Calculated properties

zinc germanium nitride (ZnGeN₂) in R3m, rhombohedral, (11-20) slab, d_slab = 8.0 Å by HSE06 hybrid DFT -> calculated smallest direct gap 1.416 eV; vs lab value: bulk ZnGeN2 (beta-NaFeO2-type orthorhombic, Pna21): band gap = 3.4 eV (powder, UV-vis diffuse reflectance)
W₄Mo (100) surface in I4/m, tetragonal, d_slab = 7.0 Å by HSE06 hybrid DFT -> work function 4.3 eV
ilmenite NiTiO3 in R-3 by mBEEF (remark: not the ground state) -> largest spin moment on one atom 1.652 μB; vs lab value: ordered moment = 2.25 μB (for Ni)
Be₈SeO₇ in P3m1, trigonal by DFT (PBEsol) -> volume 8 Å³ per atom
Zr₃VIn₂C₂ in P3m1, trigonal, phosphorus substitutional on carbon (next to 3 V and 3 Zr), substitution level 1/8 by DFT (PBEsol) -> substitution energy -0.4 eV
CGeSi₃ in Imm2, orthorhombic by DFT-LDA (remark: doubtful: it includes the strain energy of another functional's geometry) -> formation energy 0.2 eV per atom
cesium manganese trichloride (CsMnCl₃) in Pm-3m, cubic, neutral chlorine antisite on the manganese site, 30-atom supercell, elemental reference states by r2SCAN meta-GGA -> formation energy 5.1 eV
Nb2RhAu2 in Immm by MS-PBEl (remark: doubtful: it includes the strain energy of another functional's geometry) -> formation energy -0.3 eV per atom
Pd6Ag5Bi in Cmmm, (010) surface, 12.5 Å film by DFT (PBEsol) -> surface energy 1.4 J/m²
Al₃As₂Sb (10-10) surface in P6₃mc, hexagonal, d_slab = 7.1 Å by r2SCAN+rVV10 -> ionization energy 5.1 eV
Y₃Cu₂ in Cmmm, orthorhombic by optB88-vdW -> calculated band gap 0.0 eV
MnPd₁₀ (100) surface in C2/m, monoclinic, d_slab = 13.4 Å by HSE06 hybrid DFT (remark: doubtful: it includes the strain energy of another functional's geometry) -> surface energy 1.6 J/m²
zinc gallate (ZnGa₂O₄) in Imma, orthorhombic by r2SCAN meta-GGA -> lattice constant a 5.811 Å, lattice constant b 5.934 Å, lattice constant c 8.328 Å
Yb₅Au₃ in I4/mcm, tetragonal, neutral gold interstitial, periodic cell with 32 atoms by r2SCAN meta-GGA -> largest shift of a host atom 0.928 Å
manganese(II) titanate (MnTiO₃) in Pnma, orthorhombic, (100) slab, d_slab = 10.6 Å by SOGGA (remark: not the ground state; doubtful: it includes the strain energy of another functional's geometry) -> surface energy 1.0 J/m²
NiTa₂Se₆ in C2/m, monoclinic, free-standing 2D crystal, thickness 1 layer by r2SCAN+D3(BJ) -> work function 5.2 eV
Pt₉Zn₂Sn in P4/mmm, tetragonal, neutral interstitial carbon atom, 24-atom supercell, elemental reference states by MACE-MPA-0 (machine-learned potential) -> formation energy 2.2 eV
magnesium silicide (Mg₂Si) in P4/nmm, tetragonal by sX-LDA -> calculated band gap 0.0 eV; vs lab value: Mg2Si (antifluorite, Fm-3m): band gap = 0.77 eV (0 K)
Pt2SSe3, In substituting for Pt (next to 6 Se) in a sheet, 1 in 12 by HSE06 hybrid DFT (remark: doubtful: it includes the strain energy of another functional's geometry) -> substitution energy 1.0 eV
chalcopyrite ZnSiSb₂ (110) surface, d_slab = 10.7 Å by optB88-vdW -> electron affinity 4.5 eV
KRuO3 in R-3, neutral K vacancy, 70-atom cell, from the pure elements by HSE06 hybrid DFT (remark: doubtful: it includes the strain energy of another functional's geometry) -> formation energy 2.2 eV
Nb₂PtGa₃ in P6₃/mmc, hexagonal by DFT (PBEsol) -> density of states within about 0.4 eV of the Fermi level 0.383 states/eV per atom, shear modulus (Hill average) 89.10 GPa, Young's modulus (Hill average) 230.7 GPa, elastic constant C11 296.9 GPa, elastic constant C12 116.7 GPa, elastic constant C13 130.2 GPa
CaZrGeO₅ in P-1, triclinic, titanium substitutional on zirconium (site 2 of 2), substitution level 1/4 by r2SCAN meta-GGA -> mean distance from the doped site to its 6 nearest neighbours 1.983 Å, change in volume per atom -2.462 %
MoPt₉In₂ in P4/mmm, tetragonal, neutral platinum vacancy (site 3 of 4), 24-atom supercell, elemental reference states by BEEF-vdW (remark: doubtful: it includes the strain energy of another functional's geometry) -> formation energy 0.9 eV
CrRh₂Ni₅ in Pbam, orthorhombic, neutral rhodium antisite on the nickel site (site 1 of 3), periodic cell with 32 atoms by r2SCAN meta-GGA -> mean outward shift of the defect site's first shell of neighbours 0.030 Å, largest shift of a host atom 0.059 Å
Cu₂CrGaO₄ in C2/m, monoclinic, magnesium substitutional on copper, substitution level 1/8 by HSEsol -> calculated widest gap near the Fermi level 1.949 eV, calculated gap between filled and empty levels 0.297 eV, net spin moment of the cell 1 μB, largest spin moment on one atom 2.599 μB; vs lab value: CuGa0.5Cr0.5O2 (alloy, rhombohedral delafossite, R-3m): band gap = 2.79 eV (film, 300 K, UV-Vis transmittance)
Ti₅Se₄ in I4/m, tetragonal, magnesium substitutional on titanium (12-fold site), substitution level 1/15 by SevenNet-0 (machine-learned potential) -> substitution energy 1.5 eV
Sc₆FeSe₂ (10-10) surface in P-62m, hexagonal, d_slab = 12.7 Å by vdW-DF3-opt2 (remark: doubtful: it includes the strain energy of another functional's geometry) -> surface energy 0.9 J/m²
Rb₂K₂CdP₂ in R-3m, rhombohedral, strontium substitutional on rubidium, substitution level 1/8 by DFT (PBEsol) -> substitution energy -0.3 eV
iron monoboride (FeB) in Cmcm, orthorhombic by r2SCAN meta-GGA -> density of states within about 0.4 eV of the Fermi level 0.489 states/eV per atom, spin polarisation near the Fermi level -48.52 %, largest spin moment on one atom 2.026 μB; vs lab value: FeB (Pnma): ordered moment = 1.1 μB (for Fe, 4 K, magnetisation)
Ti₄Pd₃Pt in Fmm2, orthorhombic by DFT (PBEsol) -> volume 15 Å³ per atom
MnCr₂GeSe₆ in R3, rhombohedral, neutral selenium vacancy (site 2 of 2), 30-atom supercell, elemental reference states by r2SCAN meta-GGA -> formation energy 1.6 eV